Calculated properties

Calculations on titanium vanadium silicide (TiVSi₄) in Amm2 with MS2 (remark: doubtful: it includes the strain energy of another functional's geometry) yield an E_form of -0.29 eV/atom.
Calculations on ordered W₀.₇₅Mo₀.₂₅O₃ in Pmm2 (under uniaxial strain of +1.6% in the [010] direction) with PET-OMAD-S (machine-learned potential) yield a strain energy E_s of 2.247 meV atom⁻¹ and a uniaxial stress σ (positive in tension) of 3.238 GPa.
Calculations on chromium vanadium sulfide (CrVS₄) in P6̄m2 with DFT-LDA (remark: doubtful: it includes the strain energy of another functional's geometry) yield an E_form of -1.03 eV/atom.
Calculations on ZrWS2 in Pmm2 (-2% uniaxial strain along [010]) with PET-MAD-S 1.6 (machine-learned potential) yield an average volume per atom of 15.9 Å^3/atom.
With PET-OMAD-S (machine-learned potential), we obtain for WS3 in P6/mmm an elastic constant C44 of 16.74 GPa.
With DFT (PBE), we obtain for β-gallium nitride (at a pressure of 2 GPa) an average ε_∞ of 5.854. As measured, GaN (zinc blende, F-43m) at ambient pressure has an electronic permittivity of 5.35 (single crystal, 300 K).
With DFT (PBE), we obtain for ordered Ba₀.₅Sr₀.₅TiO₃ in P4/mmm an average volume per atom of 12.6 Å^3/atom.
With DFT (PBEsol), we obtain for magnesium zinc tin selenide (MgZnSnSe₄) in Ama2 a m_e* of 0.15 m0.
Calculations on brookite (titanium dioxide) (-0.5% (001) biaxial strain) with DFT (PBE) yield a directionally averaged hole effective mass (harmonic mean) of 1.456 m0. In the lab, unstrained TiO2 (anatase, I41/amd) shows a hole mass of 0.8 m_e.
With DFT-LDA, we obtain for In3Sb in Pmm2 (-1.2% biaxial strain in the (100) plane) (remark: doubtful) a density of electronic states g(E) within roughly 0.2 eV on either side of the Fermi level of 0.488 states/eV per atom, an average electron speed at the Fermi level of 7.957 10⁵ m/s and a strain energy E_s of 2.467 meV atom⁻¹.
With DFT (PBE), we obtain for Cd6ZnSTe6 in Cm (+1% biaxial strain in the (100) plane, other dimensions held) a directionally averaged hole effective mass (harmonic mean) of 0.157 m0.
Calculations on ordered Hf₀.₇₅Zr₀.₂₅S₁.₅Se₀.₅ in Cm with PBE0@PBE yield a calculated E_g of 1.93 eV.
With DFT (PBEsol), we obtain for Y₂ScBN₄ in P2/m an E_form of -0.91 eV/atom.
Calculations on ZrNbNi2 in Pm with rSCAN (remark: doubtful: it includes the strain energy of another functional's geometry) yield an E_form of -0.26 eV/atom.
With optB86b-vdW, we obtain for delta-hafnium nitride an average volume per atom of 11.5 Å^3/atom. In experiments on HfN (Fm-3m), the volume is 11.53 Å³/atom (diffraction).
With rev-vdW-DF2, we obtain for Ti3GeO8 in P2/m (remark: doubtful: it includes the strain energy of another functional's geometry) an E_form of -2.88 eV/atom.
With MACE-MPA-0 (machine-learned potential), we obtain for niobium molybdenum nitride (NbMo₇N₈) in P3m1 an arithmetic mean of the Voigt and Reuss shear moduli of 151.0 GPa, a modulus of elasticity (Hill average) of 398.2 GPa, an elastic constant C11 of 486.7 GPa, an elastic constant C12 of 245.1 GPa, an elastic constant C13 of 285.7 GPa and an elastic constant C33 of 794.9 GPa.
With r2SCAN meta-GGA, we obtain for HfMoZrNbO8 in P2 a density of electronic states g(E) within roughly 0.4 eV on either side of the Fermi level of 0.132 states/eV per atom, a spin polarization near the Fermi level of 66.24 % and a max. atomic spin moment m_s of 2.301 μ_B.
With Tersoff (force field), we obtain for ordered Si₀.₅Ge₀.₅ in R3̄m (-1.5% biaxial strain parallel to (112̄0), zero out-of-plane strain) (remark: without LO-TO splitting) an ω_max(Γ) of 526 cm^-1. Measurements on Si0.5Ge0.5 (diamond-type random alloy, Fd-3m) find a highest zone-centre phonon of 490 cm⁻¹ (film, 300 K, Raman scattering).
Calculations on Cu2O in Pn-3m with PET-OMAD-S+D3(BJ) (machine-learned potential) yield a lowest q = 0 optical phonon frequency ν_opt (minus sign if imaginary) of 36.35 cm^-1.
Calculations on B2 YRh in Pm-3m with DFT (PBE) yield an average volume per atom of 20.3 Å^3/atom. When YRh (Pm-3m) is measured, the volume is 19.77 Å³/atom (diffraction).
Calculations on BaIn2 in P4/nmm (-3% uniaxial strain along [110]) with PET-OMAD-S (machine-learned potential) yield a lowest q = 0 optical phonon frequency ν_opt (minus sign if imaginary) of 46.66 cm^-1.
With DFT (PBE), we obtain for GaSb (gallium antimonide) (remark: without LO-TO splitting) an ω_max(Γ) of 213 cm^-1. Experiment gives it a highest zone-centre phonon of 226 cm⁻¹ (by Raman scattering, on a bulk sample).
With SevenNet-0 (machine-learned potential), we obtain for ruthenium cobalt titanium silicide (RuCo₂TiSi₄) in R3̄m a K_0 of 180 GPa.
With DFT-LDA, we obtain for the Ni-Cu compound NiCu₂ in I4/mmm an average volume per atom of 10.7 Å^3/atom.
With DFT (PBE), we obtain for the Li-Pt-In compound LiPtIn₂ in Fm3̄m a K_0 of 84 GPa.
With DFT (PBE), we obtain for Ti₃VSi₂Ge₂ in Pmmm (at a pressure of 8 GPa) a lattice parameter a of 3.531 angstrom, a unit-cell parameter b of 4.314 angstrom, a unit-cell parameter c of 7.456 angstrom, a density ρ of 5.790 g/cm³, an average nearest-neighbor distance ⟨d_NN⟩ of 2.556 angstrom and a shortest center-to-vertex distance in the Ti coordination polyhedron of 2.552 angstrom.
Calculations on ordered Ga₀.₅Al₀.₅As₀.₅Sb₀.₅ in Pmm2 (-3% (001) biaxial strain) with DFT (PBEsol) (remark: without LO-TO splitting) yield an ω_max(Γ) of 360 cm^-1.
Calculations on ordered TlGaS₀.₅Se₁.₅ in P3m1 with PBE+D3(BJ) yield a density ρ of 6.372 g/cm³, an average nearest-neighbor distance ⟨d_NN⟩ of 2.572 angstrom, a lattice parameter a of 3.904 angstrom, a unit-cell parameter c of 16.14 angstrom and an average distance from the Tl site to its 4 nearest neighbors of 2.648 angstrom.
Calculations on ordered Cd₀.₅Zn₀.₅SnO₂ in Pmm2 (at a pressure of 9 GPa) with r2SCAN+D3(BJ) yield a density of electronic states g(E) within roughly 0.2 eV on either side of the Fermi level of 0.099 states/eV per atom.
With SevenNet-0 (machine-learned potential), we obtain for copper indium aluminum oxide (Cu₃In₂AlO₆) in C2/m (+3% biaxial strain parallel to (001), zero out-of-plane strain) a strain energy E_s of 23.91 meV atom⁻¹ and a mean in-plane normal stress in the tension-positive convention of 9.304 GPa.
Calculations on ordered Sc₀.₅In₀.₅N in R3̄m with DFT (PBEsol) yield an elastic constant C13 of 102.3 GPa, an elastic constant C33 of 358.9 GPa and an elastic constant C44 of 85.90 GPa.